DFT (r2SCAN) run on GaN (gallium nitride) [#160] finished: density = 6.11 g cm⁻³, energy relative to competing phases = -643 meV/atom, cohesive energy (E_coh) = 4.47 eV atom⁻¹; vs experiment: GaN (P63mc): cohesive energy = 206 kcal/mol, or 4.47 eV per atom; GaN (hexagonal, P63mc): density = 6.1 g/cm³ (293 K)
r2SCAN, from the Fermi surface run on 1T-iridium ditelluride finished: mean plasma energy ħω_p = 5.03 eV; vs experiment: plasma energy = 4.84 eV (single crystal, in the basal plane, 300 K, reflectance)
DFT (r2SCAN) run on MgNi3O7 [P-1] finished: density = 4.54 g cm⁻³, energy relative to competing phases = 74 meV/atom, cohesive energy (E_coh) = 4.46 eV atom⁻¹
Boltzmann equation in PET-MAD, on a structure that the potential relaxed and DFT didn't run on LaGa(BO3)2 [R-3], temperature: 300 finished: coherence fraction κC/κL at 300 K (MLIP, BTE) = 24.24 %, four-phonon scattering rate normalized to the total rate for heat-carrying phonons at 300 K (BTE with MLP force constants) = 10.2 %, phonon mean free path at 50% cumulative lattice thermal conductivity at 300 K (BTE, machine-learning potential) = 2.8 nm, phonon thermal conductivity along a at 300 K from the BTE with MLIP force constants = 2.22 W/(m K), lattice thermal conductivity κb at 300 K from BTE calculations with an ML potential = 2.22 W/(m K), lattice thermal conductivity along [001] at 300 K obtained by solving the BTE with MLIP force constants = 1.54 W/(m K)
DFT (r2SCAN) run on ZnPt₃O₇ [#148] finished: bulk modulus B = 108 GPa
hybrid DFT (HSE06) run on Na₁₆PtSn₄Te₁₂ [#197] finished: computed direct gap Eg^dir = 1.24 eV, density = 4.17 g cm⁻³
DFT (r2SCAN) run on CuBe2BS4 [I-42m] finished: density = 3.21 g cm⁻³, energy relative to competing phases = 0 meV/atom, cohesive energy (E_coh) = 4.51 eV atom⁻¹
DFT (r2SCAN) run on BaCu₂ (0001) surface [#191] finished: workfunction = 2.0 eV